When HgCd2Sn2Te5 (Imm2, No. 44) is calculated with r²SCAN, the cell volume per atom is 29.7 Å³ per atom. When Ba4SrAu2O8 (I4/mmm, No. 139) is calculated with r²SCAN, the cell volume per atom is 17.0 Å³ per atom. We ran PBEsol on Fe2AlGa3 (C2) (remark: doubtful) and found that its cell volume per atom is 12.7 Å³ per atom. When K3ZnF6 (P-1, No. 2) (biaxial ε_∥ = -3%, (001) plane) is calculated with HSE06, the cell volume per atom is 16.3 Å³ per atom. When NaClF6 (R-3, No. 148) is calculated with vdW-DF3-opt1, the cell volume per atom is 12.3 Å³ per atom. We ran rev-vdW-DF2 on La3TlC (Pm-3m, No. 221) and found that its cell volume per atom is 28.8 Å³ per atom. When LiCa2PO (P4/mmm, No. 123) is calculated with MACE-MPA-0 (machine-learned potential), the cell volume per atom is 17.6 Å³ per atom. We ran r2SCAN+D3(BJ) on ZnV2O6 (Amm2, No. 38) and found that its cell volume per atom is 14.7 Å³ per atom. Measurements on ZnV2O6 (C2) find a volume of 11.07 Å³/atom (diffraction).